DFT results

With PBE, we obtain for Fe2Pt2Pd3 (space group I4/mmm) a density of 13.37 g/cm³, a mean distance to the nearest neighbour of 2.669 Å, a lattice constant a of 2.768 Å, a lattice constant c of 26.61 Å and a mean distance from the Pd site to its 12 nearest neighbours of 2.801 Å.

Experiment gives CaSi2 (I41/amd) a density of 2.58 g/cm³ (α-ThSi2 type, high-pressure high-temperature synthesised form, X-ray diffraction) and a = 4.283, c = 13.53 Å (α-ThSi2 type). With PBEsol, we obtain for tetragonal CaSi2 a density of 2.660 g/cm³, a mean distance to the nearest neighbour of 2.548 Å, a lattice constant a of 4.223 Å, a lattice constant c of 13.48 Å and a mean distance from the Ca site to its 12 nearest neighbours of 3.154 Å.

In experiments on CoPt (P4/mmm), a = 2.691, c = 3.684 Å (diffraction). In experiments on CoPt (phase not stated), the density is 15.7 g/cm³ (X-ray density). Calculations on L10 CoPt with PBEsol yield a density of 16.34 g/cm³, a mean distance to the nearest neighbour of 2.623 Å, a lattice constant a of 2.654 Å, a lattice constant c of 3.664 Å and a mean distance from the Co site to its 12 nearest neighbours of 2.633 Å.

With LDA, we obtain for InGaAlAs3 (space group Pmn21) a density of 5.060 g/cm³ and a mean distance to the nearest neighbour of 2.459 Å.